Within evGW0@r²SCAN, SnInS$_{3}$ (C2/m) (lattice fixed to that of InGeS$_{3}$) is found to have a calculated lowest direct band-gap energy E$_{dir}$ of 2.353 eV.
Al$_{7}$NiRh$_{2}$Ru$_{4}$ (C2/m) (at a pressure of 9 GPa) was studied in HSE06 hybrid DFT, where its density of states within about 0.4 eV of the Fermi energy equals 0.190 states/eV per atom.
Within BEEF-vdW, Cu$_{3}$Mn$_{2}$ (I4/mmm) (lattice fixed to that of Mn$_{2}$Au$_{3}$) is found to have a density of states within about 0.2 eV of the Fermi energy of 0.556 states/eV per atom, a spin polarisation near the Fermi level of -37.18 % and a largest on-site spin moment of 4.029 μ_B.
Within DFT (PBEsol), MgTe (F$\bar{4}$3m) ((110) biaxial strain, ε = -0.5%) is found to have an average high-frequency dielectric constant of 5.585 and a direction-averaged n(0) of 2.363.
IrLaGe$_{3}$ (I4mm) was studied in optB88-vdW, where its average volume per atom equals 21 A^3/atom.
Within r2SCAN meta-GGA, CdAg$_{2}$GeSSe$_{3}$ (Aem2) is found to have an enthalpy of formation of -0.4 eV atom⁻¹.
ZnNaRbO$_{2}$ (C2/c) was studied in DFT (PBEsol), where its enthalpy of formation equals -1.4 eV atom⁻¹.
Within HSE06 hybrid DFT, ordered AlP$_{0.375}$Sb$_{0.625}$ (P3m1) is found to have a calculated E$_{g}$ of 0.7 eV.
HfPbN$_{2}$O$_{8}$ (P$\bar{3}$) was studied in rMGGAC (remark: doubtful), where its hole effective mass m$_{h}$* harmonically averaged over directions equals 2.289 m0.
Sr3PtIn3Sn2 (P-62m) was studied in HSE06 hybrid DFT (remark: doubtful: it includes the strain energy of another functional's geometry), where its enthalpy of formation equals -0.7 eV atom⁻¹.
Within r2SCAN meta-GGA, ZnAg$_{2}$Br$_{2}$I$_{2}$ (P1) is found to have a calculated E$_{g}$ of 2.5 eV.
Within rVV10, ordered InSe$_{1.25}$S$_{0.75}$ (Cm) (Cm ordered phase, 33% dissimilar pairs) is found to have an average volume per atom of 26 A^3/atom.
Within EAM (force field), Fe$_{4}$Au$_{2}$Ag (Cmmm) is found to have an average volume per atom of 14 A^3/atom.
SnNi$_{5}$ (Cmmm) ((001) biaxial strain, ε = +1%) was studied in r2SCAN meta-GGA, where its average volume per atom equals 12 A^3/atom.
Within AM05, Co$_{2}$WHf$_{3}$Ge$_{3}$ (Amm2) (lattice fixed to that of Ti$_{3}$WCo$_{2}$Ge$_{3}$) is found to have a density of states within about 0.2 eV of the Fermi energy of 0.486 states/eV per atom.
Within r2SCAN meta-GGA, PbInSb (P6$_{3}$mc) ((0001) biaxial strain, ε = -1.5%) is found to have a lattice parameter along the a axis of 4.335 Å, a c lattice constant of 11.53 Å, a crystal density of 7.855 g/cm³, an average nearest-neighbor distance of 3.049 Å, a d$_{min}$(Sb–first shell) of 3.009 Å and a longest center-to-vertex distance in the Sb coordination polyhedron of 3.130 Å.
Within DFT-LDA, SrRu2Sn2 (I4/mmm) is found to have a lowest Γ-point phonon frequency excluding acoustic modes (imaginary reported as negative) of 57.72 1/cm.
Within PET-OMAD-S (machine-learned potential), Al$_{3}$CuRh$_{4}$ (Pmmm) (at a pressure of 1.5 GPa) is found to have an average volume per atom of 13 A^3/atom.
Measurements on Tl2Cu2CaBa2O8 (I4/mmm) at ambient pressure find a volume of 14.52 Å³/atom (diffraction). Tl-2212 (Tl$_{2}$Cu$_{2}$CaBa$_{2}$O$_{8}$) (at a pressure of 16 GPa) was studied in SG4, where its average volume per atom equals 13 A^3/atom.
Co4Ni3Ru (P2/m) was studied in PBEsol+DMFT, where its maximum PM-phase persistent d-shell moment equals 1.051 μ_B, its maximum equal-time d-shell moment equals 1.678 μ_B and its effective mass enhancement equals 2.277.
Within r2SCAN meta-GGA, Ca4CdSn2 (R-3m) is found to have a lattice parameter along the a axis of 5.385 Å, a c lattice constant of 26.30 Å, a crystal density of 3.847 g/cm³, an average nearest-neighbor distance of 3.270 Å, a d$_{min}$(Sn–first shell) of 3.249 Å and a longest center-to-vertex distance in the Sn coordination polyhedron of 3.340 Å.
RhMo$_{3}$ (Pm$\bar{3}$n) (ε$_{biax}$ = +1.5% in the (110) plane, all other strains zero) was studied in r2SCAN meta-GGA, where its average nearest-neighbor distance equals 2.573 Å, its d$_{min}$(Rh–first shell) equals 2.783 Å and its longest center-to-vertex distance in the Rh coordination polyhedron equals 2.810 Å.
Within r2SCAN meta-GGA, TaLi$_{7}$O$_{6}$ (R3) is found to have an enthalpy of formation of -2.4 eV atom⁻¹.
Within r2SCAN meta-GGA, Ga$_{5}$Cu$_{2}$Ag (Cm) is found to have a d$_{avg}$ (Ga site to first-shell neighbours) of 2.884 Å.
SnZn$_{2}$Au$_{8}$ (C2/m) was studied in HSE06 hybrid DFT, where its density of states within about 0.4 eV of the Fermi energy equals 0.232 states/eV per atom.
NiCo$_{5}$Fe$_{6}$ (Immm) was studied in r2SCAN meta-GGA, where its net magnetic moment μ equals 2.3 μ_B/atom.
chalcopyrite-type SnZnP$_{2}$ (ε$_{biax}$ = +2% in the (001) plane, all other strains zero) was studied in PBEsol+D3(BJ), where its strain energy equals 8.919 meV atom⁻¹ and its mean in-plane stress (negative in compression) equals 3.203 GPa.
Ni$_{7}$Pt$_{5}$ (P2) was studied in EV93, where its net magnetic moment μ equals 0.6 μ_B/atom.
Within r²SCAN+rVV10, C$_{5}$FeO$_{5}$ (C2/c) (at a pressure of 1.5 GPa) (remark: doubtful) is found to have a hole effective mass m$_{h}$* harmonically averaged over directions of 5.462 m0.
As measured, C10H9NO2 (P21) at ambient pressure has a volume of 9.85 Å³/atom (294 K, diffraction). Within rVV10, C$_{10}$H$_{9}$NO$_{2}$ (P2$_{1}$) (at a pressure of 4 GPa) is found to have an average volume per atom of 8 A^3/atom.
Within PET-MAD-S 1.6 (machine-learned potential), Pt8Al (I4/mmm) is found to have an average volume per atom of 15 A^3/atom.
Within PET-MAD-S 1.6+D3(BJ) (machine-learned potential), LiKCsSb (P2$_{1}$/m) is found to have an average volume per atom of 38 A^3/atom.